Computed values

Ti2Ga (P6_3/mmc, No. 194), (0001) biaxial strain, ε = -3% / PBE+SOC / DOS near EF (about ±0.2 eV) 0.998 states/eV per atom
Hf2Ge (I4/mcm, No. 140) / PBEsol / DOS near EF (about ±0.2 eV) 0.390 states/eV per atom / Voigt–Reuss–Hill shear modulus 100.5 GPa / E_VRH 244.8 GPa / elastic stiffness c11 261.7 GPa / elastic stiffness c12 89.50 GPa / elastic stiffness c13 79.67 GPa
hexagonal close-packed K / PBEsol / DOS near EF (about ±0.2 eV) 0.746 states/eV per atom / mean magnitude of the group velocity on the Fermi surface 7.899 10⁵ m/s / direction-averaged Drude plasma frequency 4.233 eV / bare in-plane plasma frequency ωp,ab 4.240 eV / Drude ħω_p (c-axis component) 4.220 eV / ρ0λ averaged over transport directions 21.68 10⁻¹⁶ Ω m² [experimental value: K (Im-3m): plasma energy 3.94 eV (from optical plasma edge, core polarisation neglected); K (bcc, Im-3m): plasma energy 3.72 eV (optical)]
NaTl-type LiCd / r2SCAN / DOS near EF (about ±0.2 eV) 0.307 states/eV per atom / mean magnitude of the group velocity on the Fermi surface 11.03 10⁵ m/s
Nb2BAs (P6_3/mmc, No. 194), at the lattice parameters of Nb2CAs / PW91 / DOS near EF (about ±0.2 eV) 0.282 states/eV per atom
NbAlN2 (P3m1, No. 156) / PBEsol / DOS near EF (about ±0.2 eV) 0.432 states/eV per atom / mean magnitude of the group velocity on the Fermi surface 3.115 10⁵ m/s / direction-averaged Drude plasma frequency 3.215 eV / bare in-plane plasma frequency ωp,ab 3.258 eV / Drude ħω_p (c-axis component) 3.126 eV / ρ0λ averaged over transport directions 16.57 10⁻¹⁶ Ω m²
AuPd2Sn (P-6m2, No. 187) / PBEsol (remark: doubtful: it relaxed to a cell whose proportions differ from the given one's by over 8%) / DOS near EF (about ±0.2 eV) 0.368 states/eV per atom / mean magnitude of the group velocity on the Fermi surface 6.304 10⁵ m/s / Voigt–Reuss–Hill shear modulus 26.43 GPa / E_VRH 74.36 GPa / elastic stiffness c11 133.8 GPa / elastic stiffness c12 113.7 GPa
B2 RuAl (Pm-3m, No. 221) / r2SCAN / DOS near EF (about ±0.2 eV) 0.758 states/eV per atom / mean magnitude of the group velocity on the Fermi surface 5.803 10⁵ m/s / direction-averaged Drude plasma frequency 8.045 eV / ρ0λ averaged over transport directions 5.527 10⁻¹⁶ Ω m²
RuTi2C2N (P-3m1) / PBEsol / DOS near EF (about ±0.2 eV) 0.631 states/eV per atom / Voigt–Reuss–Hill shear modulus 130.2 GPa / E_VRH 341.3 GPa / elastic stiffness c11 430.0 GPa / elastic stiffness c12 232.9 GPa / elastic stiffness c13 232.4 GPa
fcc Ir (Fm-3m) / LDA / DOS near EF (about ±0.2 eV) 0.881 states/eV per atom / mean magnitude of the group velocity on the Fermi surface 8.165 10⁵ m/s / direction-averaged Drude plasma frequency 10.95 eV / ρ0λ averaged over transport directions 3.607 10⁻¹⁶ Ω m² [experimental value: Ir (Fm-3m): product of resistivity and mean free path 3.8 10⁻¹⁶ Ω m² (film, 295 K, by Fuchs' model, Fuchs-Sondheimer fit of resistivity against thickness)]
Al (Fm-3m), -1% biaxial strain in the (110) plane / PBE / DOS near EF (about ±0.2 eV) 0.401 states/eV per atom / mean magnitude of the group velocity on the Fermi surface 14.36 10⁵ m/s / direction-averaged Drude plasma frequency 12.45 eV / ρ0λ averaged over transport directions 5.023 10⁻¹⁶ Ω m² [experimental value: unstrained Al (Fm-3m): plasma energy 15 eV, product of resistivity and mean free path 7.6 10⁻¹⁶ Ω m² (single crystal, by Fuchs' model, residual resistivity against thickness)]
TaV2 Laves phase (Fd-3m, No. 227) / AM05 / DOS near EF (about ±0.2 eV) 1.300 states/eV per atom
HfZrCSi (P4/mmm) / r2SCAN / DOS near EF (about ±0.2 eV) 0.150 states/eV per atom / mean magnitude of the group velocity on the Fermi surface 5.044 10⁵ m/s
Ti3AlC (Pm-3m) / rev-vdW-DF2 / DOS near EF (about ±0.2 eV) 0.601 states/eV per atom
Ta3VC2 (P3m1, No. 156) / RPBE / DOS near EF (about ±0.2 eV) 0.331 states/eV per atom
RuTaAl2 (I4/mmm, No. 139) / PBE / DOS near EF (about ±0.2 eV) 0.939 states/eV per atom / mean magnitude of the group velocity on the Fermi surface 4.186 10⁵ m/s
fluorite-type NbH2 (Fm-3m), +1.2% uniaxial strain along [001] / PBE / DOS near EF (about ±0.2 eV) 0.328 states/eV per atom / mean magnitude of the group velocity on the Fermi surface 5.470 10⁵ m/s
PdTe2 (P-3m1, No. 164), (0001) biaxial strain, ε = +1.6% / PBE / DOS near EF (about ±0.2 eV) 0.484 states/eV per atom / mean magnitude of the group velocity on the Fermi surface 6.485 10⁵ m/s / direction-averaged Drude plasma frequency 5.356 eV / bare in-plane plasma frequency ωp,ab 5.550 eV / Drude ħω_p (c-axis component) 4.945 eV / ρ0λ averaged over transport directions 13.66 10⁻¹⁶ Ω m² [experimental value: PdTe2 (P-3m1): plasma energy 4.5 eV (roughly, in the basal plane, at a low temperature, from the optical conductivity's spectral weight, on a single crystal); unstrained PdTe2 (P-3m1): plasma energy 4.5 eV (in the basal plane, 10 K, infrared reflectivity)]
LaS (P6_3/mmc, No. 194) / LDA (VWN) (remark: doubtful) / DOS near EF (about ±0.2 eV) 0.714 states/eV per atom
Sb2AlNAs2 (I-4m2, No. 119), at the lattice parameters of In2AlNAs2 / SCAN / DOS near EF (about ±0.2 eV) 0.322 states/eV per atom
TaVC2 (P-3m1, No. 164), at the lattice parameters of MoVC2 / LDA+SOC / DOS near EF (about ±0.2 eV) 0.639 states/eV per atom / mean magnitude of the group velocity on the Fermi surface 3.484 10⁵ m/s
L12 LuAl3 (Pm-3m, No. 221) / PBEsol / DOS near EF (about ±0.2 eV) 0.317 states/eV per atom / mean magnitude of the group velocity on the Fermi surface 7.851 10⁵ m/s / direction-averaged Drude plasma frequency 6.111 eV / ρ0λ averaged over transport directions 12.38 10⁻¹⁶ Ω m²
alpha-Sn (Fd-3m, No. 227), +2.4% biaxial strain in (111), no Poisson relaxation / WC+SOC / DOS near EF (about ±0.2 eV) 0.104 states/eV per atom
rock-salt TiN (Fm-3m), at 6 GPa / PBEsol / DOS near EF (about ±0.2 eV) 0.393 states/eV per atom / mean magnitude of the group velocity on the Fermi surface 7.458 10⁵ m/s / direction-averaged Drude plasma frequency 8.044 eV / ρ0λ averaged over transport directions 5.886 10⁻¹⁶ Ω m² [experimental value: TiN (Fm-3m) at ambient pressure: plasma energy 7 eV]